MgB2TiO6 in R-3, Cu substituting for Mg, 14.3% Cu
functional: PBEsol
cell parameter a: 4.655 Å
lattice parameter c: 14.49 Å
mean dopant–neighbour distance over the 6 closest atoms: 2.110 Å
ΔV_atom/V_atom: -0.228 %

Cu, (001) film, about 7 Å thick
functional: PBEsol
cell parameter a: 2.530 Å
average nearest-neighbour interatomic distance: 2.492 Å
out-of-plane distance between the outermost atoms: 5.269 Å

Ti2C in R-3m, No. 166
functional: PBEsol
cell parameter a: 3.053 Å
lattice parameter c: 14.31 Å
volumetric mass density: 4.646 g/cm3
average nearest-neighbour interatomic distance: 2.095 Å
smallest interatomic separation: 2.095 Å

HfZrMo4 in F-43m
functional: PBE
cell parameter a: 7.591 Å

Ti3MoRuCo in P4mm, No. 99, Ta_Ti (next to 4 Mo and 4 Ru), +0.5% equibiaxial strain parallel to (001), Ta doping level 8.33%
functional: PBE
cell parameter a: 3.093 Å
lattice parameter c: 9.226 Å
mean dopant–neighbour distance over the 8 closest atoms: 2.724 Å
ΔV_atom/V_atom: 0.334 %

LiRhAl2 in I4/mmm, under +2% of biaxial strain in the (001) plane
functional: PBEsol
cell parameter a: 4.315 Å
lattice parameter c: 5.841 Å

chalcopyrite CuBS2, I_S, 1 of 16 replaced
functional: PBE
cell parameter a: 5.077 Å
lattice parameter c: 9.239 Å
mean dopant–neighbour distance over the 2 closest atoms: 2.445 Å
ΔV_atom/V_atom: 3.526 %

BaSrNb2O6 in I4/mmm, No. 139, In_Nb, 1 of 6 replaced
functional: LDA
cell parameter a: 5.698 Å
lattice parameter c: 8.082 Å
mean dopant–neighbour distance over the 6 closest atoms: 2.088 Å
ΔV_atom/V_atom: 1.421 %

Pt2Ru3 in I4/mmm, under -0.8% of biaxial strain in the (001) plane
functional: PBE
cell parameter a: 2.698 Å
lattice parameter c: 19.75 Å

TiPtSe2Te2, sheet
functional: PBEsol
cell parameter a: 3.779 Å
out-of-plane distance between the outermost atoms: 8.585 Å

GeSi5 in P3m1, No. 156, Al_Ge (site 2 of 2), 1 of 6 replaced
functional: PBE
cell parameter a: 3.909 Å
lattice parameter c: 19.13 Å
mean dopant–neighbour distance over the 4 closest atoms: 2.435 Å
ΔV_atom/V_atom: 0.344 %

beta-LiAl in Fd-3m
functional: PBEsol
cell parameter a: 6.340 Å
volumetric mass density: 1.768 g/cm3
average nearest-neighbour interatomic distance: 2.745 Å
smallest interatomic separation: 2.745 Å
lab value: a = 6.37 Å (δ, cubic), density = 1.725 g/cm³ (δ, cubic)

zinc-blende AlAs in F-43m
functional: PBE
cell parameter a: 5.732 Å
volumetric mass density: 3.594 g/cm3
average nearest-neighbour interatomic distance: 2.482 Å
average nearest-neighbor distance around As (CN = 4): 2.482 Å
lab value: a = 5.662 Å (cubic), density = 3.7 g/cm³

Al6WO12 in R-3, No. 148
functional: r2SCAN
cell parameter a: 8.607 Å
lattice parameter c: 8.039 Å
volumetric mass density: 5.194 g/cm3
average nearest-neighbour interatomic distance: 1.868 Å
average nearest-neighbor distance around Al (CN = 6): 1.935 Å

ordered GaSb0.75P0.25 in P-43m, No. 215
functional: PBEsol
cell parameter a: 5.942 Å

In2SeS in R3m
functional: PBE+D3(BJ)
cell parameter a: 3.946 Å
lattice parameter c: 24.42 Å
volumetric mass density: 5.154 g/cm3
average nearest-neighbour interatomic distance: 2.592 Å
average layer spacing d_avg: 8.139 Å

ordered In0.375Ga0.625Sb in Pm, No. 6, Sn_Ga (site 4 of 5), 1 of 10 replaced
functional: PBE
cell parameter a: 7.875 Å
length of lattice vector b: 4.557 Å
lattice parameter c: 14.98 Å
mean dopant–neighbour distance over the 4 closest atoms: 2.907 Å
ΔV_atom/V_atom: 2.013 %

LaYO3 in P3m1, No. 156, Cd_Y, 1 of 6 replaced
functional: PBEsol
cell parameter a: 3.794 Å
lattice parameter c: 5.908 Å
mean dopant–neighbour distance over the 4 closest atoms: 2.259 Å
ΔV_atom/V_atom: 0.483 %

BiNbO4 in P2/c, Zr substituting for Nb, 1 in 4
functional: PBE
cell parameter a: 5.264 Å
length of lattice vector b: 5.872 Å
lattice parameter c: 5.421 Å
mean dopant–neighbour distance over the 6 closest atoms: 2.123 Å
ΔV_atom/V_atom: 2.426 %

TaNbO5 in Cm
functional: PBE
cell parameter a: 13.05 Å
length of lattice vector b: 3.859 Å
lattice parameter c: 3.954 Å

cubic BaZrO3 in Pm-3m, No. 221, Nb_Zr, with 25% niobium
functional: LDA
cell parameter a: 4.127 Å
mean dopant–neighbour distance over the 6 closest atoms: 2.013 Å
ΔV_atom/V_atom: -1.861 %

LaFe2P2, (101) film, about 7 Å thick (on the ordered crystal's own axes)
functional: PBEsol
remark: doubtful
cell parameter a: 3.785 Å
length of lattice vector b: 11.32 Å
average nearest-neighbour interatomic distance: 2.343 Å
out-of-plane distance between the outermost atoms: 6.046 Å

pyrite-type ZnSe2
functional: PBE
cell parameter a: 6.354 Å
volumetric mass density: 5.782 g/cm3
average nearest-neighbour interatomic distance: 2.487 Å
smallest interatomic separation: 2.395 Å
lab value: a = 6.29 Å (pyrite, synthesized under high pressure)

layered Li2MnO3
functional: PBEsol
cell parameter a: 4.894 Å
length of lattice vector b: 8.462 Å
lattice parameter c: 4.988 Å
lab value: a = 4.938, b = 8.542, c = 5.032 Å (synchrotron powder XRD, on the paper's own axes)

Zr3TiO8 in I-42m, Nb substituting for Zr (8-fold site), 1 in 12
functional: r2SCAN
cell parameter a: 5.043 Å
lattice parameter c: 10.41 Å
mean dopant–neighbour distance over the 8 closest atoms: 2.172 Å
ΔV_atom/V_atom: -0.539 %

Ga3PSb2 in P3m1, No. 156, Hg_Ga (site 6 of 6), with 16.7% mercury
functional: PBE
cell parameter a: 4.252 Å
lattice parameter c: 21.19 Å
mean dopant–neighbour distance over the 4 closest atoms: 2.594 Å
ΔV_atom/V_atom: 2.960 %

In6PAs3Sb2 in P3m1
functional: PBE
cell parameter a: 4.064 Å
lattice parameter c: 21.05 Å

ordered W0.5Mo0.5N in P3m1, No. 156, S_N (site 2 of 4), 1 of 16 replaced
functional: PBE
cell parameter a: 2.884 Å
lattice parameter c: 11.63 Å
mean dopant–neighbour distance over the 6 closest atoms: 2.321 Å
ΔV_atom/V_atom: 2.767 %

9R-ZnS in R3m
functional: PBE
cell parameter a: 3.843 Å
lattice parameter c: 28.32 Å
volumetric mass density: 4.019 g/cm3
average nearest-neighbour interatomic distance: 2.355 Å
smallest interatomic separation: 2.354 Å
lab value: a = 3.82, c = 28.08 Å (9R), density = 4.13 g/cm³ (matraite (3R), calculated from cell for pure ZnS, X-ray)

ordered Cd0.5Hg0.5S in P3m1, No. 156
functional: PBEsol
cell parameter a: 4.149 Å
lattice parameter c: 6.748 Å

Ge2AlSi13 in P1, No. 1, middle dopant pair
functional: r2SCAN
cell parameter a: 8.692 Å
length of lattice vector b: 8.746 Å
lattice parameter c: 10.31 Å
shortest Al···Al pair distance d_min: 3.749 Å

ordered Cd0.4Zn0.6O in I-4m2, No. 119, In_Zn (site 2 of 2), with 16.7% indium
functional: PBEsol
cell parameter a: 3.389 Å
mean dopant–neighbour distance over the 4 closest atoms: 2.083 Å
ΔV_atom/V_atom: 3.804 %